Calculated properties

Al3AsSb2 (I-4m2) by LDA → formation energy -0.22 eV/atom
rutile WO<sub>2</sub> by r2SCAN → lowest zone-center optical phonon frequency (negative if imaginary) 132.2 cm⁻¹
Cd2Zn2S3Se (P3m1) by PBE → average volume per atom 24.0 A^3/atom
YVS<sub>6</sub>, two-dimensional crystal by LDA (remark: not the ground state; doubtful) → WF 5.95 eV
orthorhombic ordered Sn<sub>0.5</sub>Si<sub>0.5</sub>O<sub>2</sub> (Cmmm), uniaxial strain ∥ [100]: +1%, transverse dimensions constant by PBE (remark: without LO-TO splitting) → highest Γ-point phonon frequency 790 cm⁻¹
Cu2WS4, sheet, +1% uniaxial strain in its plane, at right angles to a shortest lattice vector by PBEsol → lowest zone-center optical phonon frequency (negative if imaginary) 95.06 cm⁻¹
monoclinic Cs<sub>5</sub>RbBr<sub>6</sub> (P2/m) by HSE06+D3(BJ) → calculated E<sub>gap</sub> 5.35 eV
Sn (Pm-3m) by MACE-MPA-0 (machine-learned potential) → average volume per atom 29.2 A^3/atom; vs measured: Sn (I41/amd): volume 27.06 Å³/atom (298 K, diffraction)